Computed values

rock salt rubidium iodide by r2SCAN+D4 => ε(0) 4.7; vs measured: static permittivity = 4.94 (298 K, at 5 kHz)
kyawthuite (bismuth antimonate) by DFT-PBE => ε(0) 20.8; vs measured: static permittivity = 19.3 (powder, microwave dielectric measurement)
zinc blende aluminum phosphide by hybrid DFT (HSE06) => ε(0) 9.4; vs measured: static permittivity = 9.8 (compilation)
BaNd2CuO5 (space group No. 127) by hybrid DFT (HSE06) => ε(0) 22.6; vs measured: static permittivity = 22.1 (ceramic, microwave frequency)
2H-molybdenum diselenide (space group No. 194) by DFT (LDA) => ε(0) 14.6; vs measured: static permittivity = 17.8 (2H, in the basal plane, infrared reflectivity)
scheelite-type lead tungstate by hybrid DFT (HSE06) => ε(0) 32.6; vs measured: static permittivity = 21.4 (ceramic, microwave frequency)
wurtzite cadmium selenide by DFT-PBE => ε(0) 11.6; vs measured: static permittivity = 10.6 (hexagonal, 298 K)
monoclinic magnesium tungstate by DFT (LDA) => ε(0) 13.3; vs measured: static permittivity = 18 (298 K, component eps11, 5-500 kHz)
m-lanthanum niobate by RPBE => ε(0) 19.1; vs measured: static permittivity = 19.3 (powder, microwave dielectric measurement)
Bi2Mo3O12 (space group P21/c) by DFT-PBEsol => ε(0) 27.0; vs measured: static permittivity = 19 (ceramic, at microwave frequency)
CsCl-type CsI (space group Pm-3m) by r2SCAN+rVV10 => ε(0) 6.3; vs measured: static permittivity = 6.59
ordered chalcopyrite zinc tin phosphide by r2SCAN0 => ε(0) 11.1; vs measured: static permittivity = 10 (chalcopyrite, 300 K)